Q: What does MACE-MPA-0 (machine-learned potential) give for In₇Bi [P6̄m2]?
A: The bulk modulus is 31 GPa.

Q: What does PBEsol give for the TiCrC₂(112̄0) surface [R3̄m] (thickness t = 5.9 Å) (remark: doubtful)?
A: The surface energy is 3.10 J/m².

Q: What does r²SCAN+rVV10 give for a neutral Mn vacancy in MnS [R-3m] (28-atom cell) (remark: doubtful: the moment doesn't fit the electron count, so bands are partly filled on this k-mesh)?
A: The calculated widest gap near the Fermi level is 1.198 eV and the calculated gap between filled and empty levels is 0.000 eV.

Q: What does r²SCAN+rVV10 give for GeBi₂Te₄ [R3̄m]?
A: The calculated widest gap near the Fermi level is 0.808 eV and the calculated gap between filled and empty levels is 0.808 eV.
Experimentally, it has a band gap of 0.2 eV.

Task: estimate the SevenNet-0 (machine-learned potential) result for Hf₂Ti₂NbC₃N₂ [Imm2].
Answer: shear modulus (Hill average) 139.7 GPa, Young's modulus (Hill average) 358.6 GPa, highest zone-centre vibration of the computed cell 617.2 cm⁻¹, energy of mixing from Hf2Ti2NbN5 and Hf2Ti2NbC5 in the Imm2 structure -64.08 meV/atom, Poisson's ratio (Hill average) 0.283 and longitudinal speed of sound in a polycrystal 7.145 km/s

Task: estimate the PBEsol result for CoNiCu [Imm2].
Answer: energy of formation 0.09 eV per atom

Task: estimate the MEAM (force field) result for the (110) surface of rock-salt TiN [Fm-3m] (10.5 Å film).
Answer: surface energy 2.47 J/m²

Q: What does MACE-MPA-0+D3(BJ) (machine-learned potential) give for V_{S}⁰ (site 3 of 6) in WMoS₃Se [P3m1] (supercell size: 36 atoms, reference: pure elements)?
A: The defect formation energy is 3.47 eV.

Task: estimate the PBEsol result for Bi substituting for Sn (site 2 of 2) in SnC [P63mc] (1 in 16).
Answer: lattice constant a 3.576 Å, lattice constant c 11.69 Å, mean distance from the doped site to its 4 nearest neighbours 2.310 Å and change in volume per atom 1.718 %

Q: What does HSE06@PBE give for the (0001) surface of α-quartz SiO2 [P3221] (5.5 Å film)?
A: The electron affinity is 4.21 eV.
In the lab, SiO2 (amorphous) shows an electron affinity of 0.9 eV (298 K).

Task: estimate the PBE result for Sr₂HfZrO₆ [I4/m].
Answer: volume 14.1 Å³ per atom

Q: What does r2SCAN give for a freestanding sheet of nickel gallium sulfide?
A: The lattice constant a is 3.626 Å and the height between the outermost atoms is 8.836 Å.

Task: estimate the PET-OMat-S (machine-learned potential) result for Sc2V [P-6m2].
Answer: volume 19.8 Å³ per atom

Q: What does PBEsol give for V_{Sc}⁰ (site 1 of 2) in ScInN₂ [C2/m] (calculated in a cell of 24 atoms) (remark: doubtful: the moment doesn't fit the electron count, so bands are partly filled on this k-mesh)?
A: The calculated widest gap near the Fermi level is 1.004 eV and the calculated gap between filled and empty levels is 0.000 eV.

Q: What does LAK give for a freestanding sheet of Sb₂Se₂Te (at an in-plane biaxial strain of -1.6%) (remark: doubtful)?
A: The ionization potential is 5.11 eV.

Q: What does WC give for silver iodide [F4̄3m]?
A: The volume is 33.6 Å³ per atom.
As measured, it has a volume of 34.31 Å³/atom (diffraction).

Task: estimate the HSE03 result for In₃As₂Sb [P3m1].
Answer: calculated band gap 0.00 eV

Task: estimate the PBEsol result for the (110) surface of RuIr [P4/mmm] (3.8 Å film) (remark: doubtful: it includes the strain energy of another functional's geometry).
Answer: surface energy 3.52 J/m²

Task: estimate the MACE-MPA-0+D3(BJ) (machine-learned potential) result for MgHg₂ZnS₄ [Pmm2].
Answer: energy of formation -0.68 eV per atom

Task: estimate the PBE+D3(BJ) result for a freestanding sheet of NbSnS₄ [P2/m] (1 monolayer).
Answer: work function 5.67 eV

Task: estimate the rev-vdW-DF2 result for magnesium metastannate [R3m] ((0001) biaxial strain ε∥ = +2%, ordered-cell indexing).
Answer: lattice constant a 3.333 Å and lattice constant c 22.09 Å

Task: estimate the LDA result for NbMoW [P3̄m1].
Answer: volume 15.9 Å³ per atom

Task: estimate the MACE-MPA-0 (machine-learned potential) result for a neutral Fe-on-Mn antisite in Heusler MnFe2Al [Fm-3m] (32-atom cell, from the pure elements).
Answer: defect formation energy 0.19 eV

Task: estimate the PBEsol result for the PdNiSn₂(100) surface [Pmn2₁] (thickness t = 3.9 Å).
Answer: surface energy 1.21 J/m²

Task: estimate the SevenNet-l3i5 (machine-learned potential) result for V_{Al}⁰ in Ga₃AlP₄ [P4̄m2] (supercell size: 32 atoms, reference: pure elements).
Answer: defect formation energy 3.65 eV

Task: estimate the PBEsol result for iron diarsenide [Pnnm].
Answer: calculated smallest direct gap 0.456 eV

Task: estimate the PBEsol result for the In₃P₂Sb(112̄0) surface [P3m1] (thickness t = 4.3 Å).
Answer: electron affinity 3.64 eV

Q: What does PBEsol give for a neutral O vacancy (2-fold site) in MgV2O6 [Amm2] (36-atom cell) (remark: doubtful: the moment doesn't fit the electron count, so bands are partly filled on this k-mesh)?
A: The net spin moment of the cell is 1.778 μB and the largest spin moment on one atom is 0.640 μB.

Task: estimate the PBE result for the HfNbAl₆(010) surface [C2/m] (thickness t = 3.9 Å).
Answer: work function 4.16 eV

Task: estimate the rSCAN result for the Mg₃SSe₂(112̄0) surface [P3m1] (thickness t = 6.2 Å).
Answer: ionization potential 6.20 eV

Q: What does PBE give for Pb substituting for Li in ScLiSn [F-43m] (1 in 8)?
A: The density of states within about 0.4 eV of the Fermi level is 0.367 states/eV per atom.

Task: estimate the PBE result for K₂AgNbS₄ [Fddd].
Answer: volume 29.0 Å³ per atom
Measurements on it find a volume of 27.62 Å³/atom (diffraction).